Calculated properties

MACE-MPA-0 (machine-learned potential) run on Fe2CrCSn [P4/mmm, No. 123] finished: compression modulus = 157 GPa
r2SCAN meta-GGA run on MgCd [P4/mmm] finished: compression modulus = 49 GPa
PET-OMat-S (machine-learned potential) run on RbTlZn2As2 [P-3m1], on the lattice of RbTlZn2Sb2 finished: compression modulus = 12 GPa
DFT-LDA run on TiGaCl6 [R-3, No. 148] finished: compression modulus = 45 GPa
PET-OMAD-S (machine-learned potential) run on Ag2Sn [Cmcm, No. 63] finished: compression modulus = 82 GPa
PET-OMat-S (machine-learned potential) run on InB6N4P3 [Imm2, No. 44] finished: compression modulus = 200 GPa
optB86b-vdW run on LiNbFeSn [F-43m, No. 216] finished: compression modulus = 150 GPa
MACE-MPA-0 (machine-learned potential) run on ordered Pb2SnSe0.5Te2.5 [P3m1, No. 156] finished: compression modulus = 36 GPa
GFN1-xTB (tight binding) run on ordered CuCl0.5I0.25Br0.25 [I-4, No. 82] finished: compression modulus = 55 GPa
SevenNet-0 (machine-learned potential) run on YSn2 [P6/mmm] (remark: doubtful: it relaxed to a cell whose proportions differ from the given one's by over 8%) finished: compression modulus = 49 GPa
PET-OMat-S (machine-learned potential) run on Cu3Au-type Mn3Ge finished: compression modulus = 165 GPa; vs experiment: Mn3Ge (hexagonal kagome, antiferromagnetic, P63/mmc): bulk modulus 65.9 GPa (single crystal, 300 K, resonant ultrasound spectroscopy)
PET-OMat-S (machine-learned potential) run on ordered Zr0.5Ti0.5Co [Fm-3m, No. 225] finished: compression modulus = 136 GPa
r2SCAN meta-GGA run on HfAu4Ag [C2/m, No. 12] (remark: doubtful: it relaxed to a cell whose proportions differ from the given one's by over 8%) finished: compression modulus = 134 GPa
DFT (PBEsol) run on ordered CuS0.5Te0.5 [I-42d, No. 122] finished: compression modulus = 81 GPa
DFT (PBEsol) run on ordered Hg0.5Zn0.5S0.5Te0.5 [R3m, No. 160] finished: compression modulus = 55 GPa
PET-OMat-S (machine-learned potential) run on RhPtAl2 [P4/mmm] finished: compression modulus = 186 GPa
DFT (PBEsol) run on EuNi4Sb2 [I4/mcm] finished: compression modulus = 131 GPa
PET-MAD-S 1.6+D3(BJ) (machine-learned potential) run on ordered Mg0.25Zn0.75Te [P-43m, No. 215] finished: compression modulus = 46 GPa
DFT-LDA run on Mn2GeIn [P4/mmm, No. 123] finished: compression modulus = 150 GPa
SevenNet-0 (machine-learned potential) run on Fe2Ni3Cu [P4/mmm, No. 123] finished: compression modulus = 145 GPa
DFT (PBEsol) run on NbCu7 [Fm-3m] finished: compression modulus = 160 GPa
PET-OMat-S (machine-learned potential) run on CsScMnBr6 [P312] finished: compression modulus = 13 GPa
SevenNet-l3i5 (machine-learned potential) run on LaYCu2O4 [P-3m1] finished: compression modulus = 107 GPa
HSE06 hybrid DFT run on V2PdCu [P4/mmm, No. 123] finished: compression modulus = 198 GPa